Task: estimate the RPBE result for the Pd-In compound PdIn (space group Pm3̄m).
Answer: volume 18.6 Å³/atom

Task: estimate the r2SCAN+rVV10 result for paraguanajuatite (Bi₂Se₃).
Answer: volume 29.1 Å³/atom
When it is measured, the volume is 28.38 Å³/atom (diffraction).

Q: What does PBE0 give for cubic KZnF₃?
A: The computed least direct gap is 8.63 eV.

Q: What does AFQMC give for B2 CsBr (on the r2SCAN+rVV10 structure) (remark: in a supercell of 4 atoms, carried to the infinite crystal by the RPA)?
A: The volume is 38.1 Å³/atom.

Task: estimate the MS2 result for hexagonal La₂O₃.
Answer: lattice constant a 3.916 Å and lattice constant c 6.079 Å
Experimentally, La2O3 (P-3m1) has a = 3.938, c = 6.136 Å (P-3m1, 298 K).

Q: What does RPA give for 1T-PtS₂ (on the r2SCAN+rVV10 structure)?
A: The formation energy is -0.36 eV/atom.
In experiments on it, the formation enthalpy is -110 kJ/mol (at 298 K).

Task: estimate the RPBE result for tetradymite-type Sb₂Te₂Se (remark: it relaxed far from the starting structure).
Answer: volume 40.4 Å³/atom
Experiment gives it a volume of 30.32 Å³/atom (302 K, diffraction).

Q: What does r2SCANh give for the Lu-Co compound LuCo₃ (space group R3̄m)?
A: The spin moment of Lu is 0.32 μB and the spin moment of Co is 2.06 μB.

Q: What does BLYP give for 3C-SiC?
A: The elastic constant C33 is 378 GPa, the elastic constant C44 is 236 GPa and the elastic constant C66 is 236 GPa.
Experiment gives it a C44 of 236 GPa.

Task: estimate the r2SCAN meta-GGA result for double perovskite Sr₂YTaO₆.
Answer: lattice constant a 5.808 Å, lattice constant b 5.883 Å, lattice constant c 10.069 Å and cell angle β 125.03 degrees

Q: What does rev-vdW-DF2 give for potassium red bronze (KMo₃O₉)?
A: The formation energy is -2.14 eV/atom.

Task: estimate the PBE0 result for tantalum germanide (Ta₅Ge₃) (space group I4/mcm).
Answer: volume 16.4 Å³/atom

Q: What does rev-vdW-DF2 give for Ba₆BiB₃S₁₂ (space group P2₁/c)?
A: The formation energy is -1.52 eV/atom.

Task: estimate the r2SCAN+D4 result for cesium hafnium fluoride (Cs₂HfF₆) (space group P3̄m1).
Answer: computed band gap 8.29 eV

Q: What does HSE06+D3 give for antifluorite Na₂S (space group Fm3̄m)?
A: The formation energy is -1.27 eV/atom.
As measured, it has a formation enthalpy of -364.8 kJ/mol (298 K).

Q: What does DD-RSH-CAM give for half-Heusler YNiSb (on the r2SCAN structure) (remark: without spin–orbit coupling, which may invert its bands)?
A: The computed band gap is 0.19 eV.

Task: estimate the PBE0 result for LiNO₃ (space group R3̄c).
Answer: computed least direct gap 6.46 eV

Task: estimate the r2SCAN meta-GGA result for Bi₄GeTe₇ (space group P3̄m1).
Answer: formation energy -0.22 eV/atom
Experiment gives it a formation enthalpy of -231.7 kJ/mol, or -0.2001 eV/atom (powder, 298 K, EMF of concentration cells).

Task: estimate the DD-RSH-CAM with spin-orbit coupling result for orthorhombic SiSe2 (space group Ibam) (on the r2SCAN+rVV10 structure).
Answer: computed band gap 3.29 eV
Experimentally, SiSe2 (phase not stated) has a band gap of 2.4 eV.

Q: What does BEEF-vdW give for indium chloride (InCl₃) (space group C2/m)?
A: The formation energy is -1.25 eV/atom.
In experiments on it, the formation enthalpy is -1.392 eV/atom (298 K).

Q: What does G₀W₀@r2SCAN, plus r2SCAN's shift by spin-orbit coupling give for rock-salt SrTe (on the r2SCAN+rVV10 structure)?
A: The computed band gap is 3.03 eV.
In experiments on SrTe (Fm-3m), the smallest direct gap is 3.6 eV (optical spectroscopy).

Task: estimate the BLYP result for Pd.
Answer: longitudinal speed of sound 4.00 km/s, transverse speed of sound 1.68 km/s and Debye temperature 219 K
As measured, Pd (Fm-3m) has a longitudinal speed of sound of 4540 m/s, or 4.54 km/s (fcc, 293 K), a transverse speed of sound of 1900 m/s (fcc) and a Debye temperature of 275 K.

Q: What does optB88-vdW give for calcite-type FeBO3 (space group R-3c)?
A: The lattice constant a is 4.650 Å and the lattice constant c is 14.483 Å.
In experiments on FeBO3 (R-3c), a = 4.626, c = 14.493 Å (rhombohedral calcite structure, single crystal).

Q: What does r2SCAN0 give for zirconium selenide (ZrSe₃) (space group P2₁/m) (on the r2SCAN+rVV10 structure)?
A: The computed least direct gap is 2.20 eV.